Simulation summary

compound; space group; system; lab value; theory; remark; result
SrCa3Si2; Pmc21; -; -; PBEsol; -; volume 28.1 Å³/atom
Sr2PbSnO6; P21/c; (010) surface, 11.8 Å film; -; HISS; -; computed band gap 2.70 eV
WMo2O6; P42/mnm; (001) surface, 12.1 Å film; -; HSE06; doubtful: it includes the strain energy of another functional's geometry; surface energy 1.30 J/m2
orthorhombic perovskite ScAlO₃; -; C_O center (site 1 of 2), doped with 8.33% carbon; -; HSE06; doubtful: two programs disagree under PBEsol; largest spin moment on one atom 1.066 μB
V3Mo2Cr4; P-3m1; (10-10) surface, 10.8 Å film; -; N12; -; density of states within about 0.2 eV of the Fermi level 0.912 states/eV per atom
rhombohedral RbNaHg₂Br₆ (rubidium sodium mercury bromide); R3̄, No. 148; (112̄0) facet, 7.1 Å thin film; -; HSE12s+SOC; doubtful: it includes the strain energy of another functional's geometry; surface energy 0.03 J/m2
monoclinic Mg₃Ga₂GeO₈; Cm, No. 8; neutral v_O center (site 4 of 8), 28-site supercell; -; vdW-DF-cx; -; "computed widest gap near the Fermi level 2.000 eV; computed gap between filled and empty levels 2.000 eV"
WIr2Rh; Amm2; neutral W vacancy (site 1 of 2), 32-atom cell; -; vdW-DF-C09; -; density of states within about 0.4 eV of the Fermi level 0.625 states/eV per atom
monoclinic BaAgAsTe₃ (110) surface; P2₁/m, No. 11; 11.6 Å thin film; -; r2SCAN; -; ionization energy 4.23 eV
anticotunnite Li₂O (010) surface; -; 4.6 Å thin film; -; HSE12s; -; electron affinity 1.07 eV
rhombohedral Mg₂PtGaO₆ (magnesium platinum gallium oxide); R3, No. 146; -; -; rev-vdW-DF2; -; density of states within about 0.4 eV of the Fermi level 0.441 states/eV per atom
tetragonal ZrTiCu intermetallic; P4/nmm, No. 129; (100) facet, 4.6 Å thin film; -; PBEsol; -; surface energy 2.15 J/m2
tetragonal Ti₈CuNi₂Pt intermetallic; I4/mmm, No. 139; -; -; PBEsol; -; formation energy -0.37 eV/atom
tetragonal Sr₂Cu₆As₅ (strontium copper arsenide); I4/mmm, No. 139; (101) facet, 4.1 Å thin film; -; PBEsol; -; density of states within about 0.2 eV of the Fermi level 0.247 states/eV per atom
monoclinic Sc₄SbTeSe₂; P2/m, No. 10; -; -; PBEsol; -; formation energy -1.39 eV/atom
monoclinic Ag₂HgSnSTe₃; Cm, No. 8; Ge_Sn center, sublattice concentration 1/4; -; LDA; doubtful: it includes the strain energy of another functional's geometry; substitution energy 0.32 eV
tetragonal Hf₄IrAuSi₄ (hafnium iridium gold silicide); P4/m, No. 83; -; -; TPSS; -; computed band gap 0.00 eV
cubic Cs₄HF₃; Pm3̄m, No. 221; Cl_F center, sublattice concentration 1/12; -; r2SCAN; -; "lattice constant a 6.151 Å; mean distance from the doped site to its 6 nearest neighbours 3.295 Å; change in volume per atom 4.252 %"
BaCa2Au2; I4/mmm; -; -; r2SCAN; -; "lattice constant a 4.843 Å; lattice constant c 13.29 Å; density 6.512 g/cm³; mean distance to the nearest neighbour 3.126 Å; shortest distance between two atoms 2.891 Å"
fluorite-type PtAl₂; Fm3̄m, No. 225; In_Pt center, sublattice concentration 1/16; -; HSE06; doubtful; substitution energy 3.22 eV
orthorhombic SrZnO₂ (strontium zinc oxide); Pnma, No. 62; (010) facet, 5.0 Å thin film; SrZnO2 (Pnma): band gap 3.95 eV (nanostructure, optical absorption edge); HSE06; -; computed band gap 2.50 eV
trigonal Ca₂Ni₃CuSi₂ (calcium nickel copper silicide); P3m1, No. 156; neutral Nᵢ center, 32-site supercell; -; r2SCAN; -; largest shift of a host atom 0.416 Å
Co3Ag2Cu2; R3m; -; -; r2SCAN; -; "density of states within about 0.2 eV of the Fermi level 0.508 states/eV per atom; spin polarisation near the Fermi level -48.83 %; largest spin moment on one atom 2.030 μB"
KGaH2; Cmcm; -; -; HSE06; -; computed smallest direct gap 1.861 eV